According to PBE+D3(BJ), Ta2Mo2Se7Te (P3m1) has an average DOS within approximately ±0.4 eV of the Fermi level of 0.365 states/eV per atom, a Voigt–Reuss–Hill shear modulus of 31.62 GPa, a Young's modulus (Voigt–Reuss–Hill average) of 78.99 GPa, a c11 of 163.1 GPa, a c12 of 45.46 GPa and a c13 of 12.36 GPa. At the DFT (PBEsol) level, TaTi7Si8 (Pmmm) shows an average DOS within approximately ±0.4 eV of the Fermi level of 0.607 states/eV per atom. At the DFT (PBE) level, AgIn (P2/m) shows an average DOS within approximately ±0.4 eV of the Fermi level of 0.324 states/eV per atom. According to r²SCAN+rVV10, Fe2CoNi (Pmm2) (+3.6% shear strain between [001] and [010]) has an average DOS within approximately ±0.4 eV of the Fermi level of 0.785 states/eV per atom, an electron spin polarization in an energy window around EF of -67.09 % and a maximum local spin moment of 2.817 μB. According to DFT (PBEsol), Pt5Pd2NiSi8 (Pm) has an average DOS within approximately ±0.4 eV of the Fermi level of 0.280 states/eV per atom. At the r²SCAN+rVV10 level, SbB2N3 (P6_3/mmc) shows an average DOS within approximately ±0.4 eV of the Fermi level of 0.360 states/eV per atom. At the DFT (PBEsol) level, VCrSe2 (C2/m) (+2% biaxial strain in the (001) plane) shows an average DOS within approximately ±0.4 eV of the Fermi level of 0.658 states/eV per atom and a maximum local spin moment of 3.185 μB. According to DFT (PBEsol), pyrite CoS2 has an average DOS within approximately ±0.4 eV of the Fermi level of 0.576 states/eV per atom, an electron spin polarization in an energy window around EF of 23.31 % and a maximum local spin moment of 0.706 μB. Experiment gives CoS2 (Pa-3) an ordered moment of 0.9 μB (pyrite, for Co, 2 K).